With N12-SX, we obtain for tetragonal Ru2Ge3 ((001) biaxial strain, ε = +3%) a calculated smallest direct gap of 0.739 eV. Experiment gives unstrained Ru2Ge3 (high-temperature, P-4c2) a band gap of 0.34 eV (thermal gap). Calculations on ordered Zr1.5Hf0.5N [Amm2] with HSE06 yield a density of states within about 0.2 eV of the Fermi level of 0.355 states/eV per atom. With PBEsol, we obtain for Mo2AgScO8 [I-4m2] (external pressure of 7.5 GPa) (remark: doubtful) a mean electronic relative permittivity of 5.361 and a long-wavelength refractive index (mean over directions) of 2.315. Calculations on TiNiAg [I4mm] with LAK (remark: doubtful: it includes the strain energy of another functional's geometry) yield an energy of formation of 0.00 eV/atom. Calculations on InCdSbSe [R3m] with LDA yield a volume of 30.8 Å³/atom. With PBEsol, we obtain for Sc2RuIr [Fm-3m] an elastic constant C44 of 72.75 GPa, a Poisson's ratio (Hill average) of 0.300, a longitudinal speed of sound in a polycrystal of 5.299 km/s, a transverse speed of sound in a polycrystal of 2.831 km/s and an elastic Debye temperature of 373.5 K. With optB88-vdW, we obtain for Sb2SeTe2 [C2/m] a volume of 32.7 Å³/atom. When Sb2SeTe2 (R-3m) is measured, the volume is 30.32 Å³/atom (302 K, diffraction). Calculations on InTi3N [Pm-3m] with r²SCAN yield a lattice constant a of 4.182 Å, a density of 6.186 g/cm³ and a mean distance to the nearest neighbour of 2.264 Å. When it is measured, a = 4.19 Å (powder) and the density is 6.15 g/cm³ (cubic, X-ray density).